Calculated properties

ordered Mg2Ge0.25Si0.75O4 (space group Pm); r²SCAN; net magnetization: 0.00 μ_B/atom
CuAuTa2Se5 (space group P3m1); r2SCAN+rVV10; net magnetization: 0.00 μ_B/atom
CdSnAs2 (space group Pna21), (320) surface; r2SCAN+rVV10; surface energy σ: 0.65 J m-2
ZrAu2Al2 (space group P-3m1); r²SCAN; E_form: -0.46 eV per atom
Cr2Mo2N3 (space group P-3m1); r²SCAN; shear modulus: 134.8 GPa; modulus of elasticity: 350 GPa
ZnGa2As2 (space group Pmm2); r2SCAN+rVV10; density ρ: 5.58 g cm⁻³; signed distance to the hull of all other phases (positive above): 88 meV atom⁻¹; E_coh: 3.04 eV per atom; N(E_F): 0.12 per eV per atom
Bi2Mg9Te6 (space group C2); rev-vdW-DF2; density ρ: 4.00 g cm⁻³; signed distance to the hull of all other phases (positive above): 60 meV atom⁻¹
CuAuSe (space group I41/a); r2SCAN+rVV10; E_form: 0.16 eV per atom
TiV2O6 (space group P42/m); r2SCAN+U; density ρ: 4.48 g cm⁻³; signed distance to the hull of all other phases (positive above): 14 meV atom⁻¹
Mn2TeCl2 (space group Ibam); r2SCAN+rVV10; shear modulus: 9 GPa; modulus of elasticity: 25 GPa
ruthenium diselenide (space group Pa-3); r2SCAN+rVV10; E_form: -0.55 eV per atom; vs experiment: formation enthalpy -160 kJ/mol (at 298 K, from decomposition pressures)
Zn2OTe (space group P1); r2SCAN+rVV10; volume per atom: 19.9 Å^3/atom
In2B3 (space group Fm-3); r²SCAN; volume per atom: 18.4 Å^3/atom
BaIn2BiSb (space group P21/m); r2SCAN+rVV10; volume per atom: 35.0 Å^3/atom
MoPO4·H2O (space group C2/c); r²SCAN; density ρ: 3.79 g cm⁻³; signed distance to the hull of all other phases (positive above): 20 meV atom⁻¹; E_coh: 4.87 eV per atom
Na4MoSe5 (space group P-1); r²SCAN; volume per atom: 24.1 Å^3/atom